DFT results

compound & space group & experiment & functional & calculated band gap [eV] \\
\hline
chalcopyrite ZnSiP2 & I-42d & band gap 2.14 eV (124 K, pseudodirect or indirect, weak, E perpendicular to c, possibly defect-related, absorption) & DFT-HSE06 & 2.00 \\
Cs2TiGe3O9 & P-6c2 & - & DFT-HSE06 & 4.77 \\
zinc telluride & F4̄3m, #216 & band gap 2.25 eV (cubic, 300 K) & DFT-HSE06 & 2.24 \\
ordered Ba₁.₅Ca₀.₅PCl & Cm, #8 & - & r²SCAN+rVV10 & 1.41 \\
Ba1 Cu2 Se2 & I4/mmm, #139 & Ba1 Cu2 Se2 (Pnma): band gap 1.8 eV (powder, 295 K, diffuse reflectance) & DFT-HSE06 & 1.22 \\
F6 Hf1 In2 & P3̄m1, #164 & - & r²SCAN+rVV10 & 3.41 \\
tungsten sulfide selenide & R3m, #160 & WSeS (R3m): optical gap 1.77 eV (film, 1 layer, 295 K, micro-photoluminescence peak) & r²SCAN+rVV10 & 1.09 \\
chlorine(IV) oxide & P1̄, #2 & - & r²SCAN+rVV10 & 0.33 \\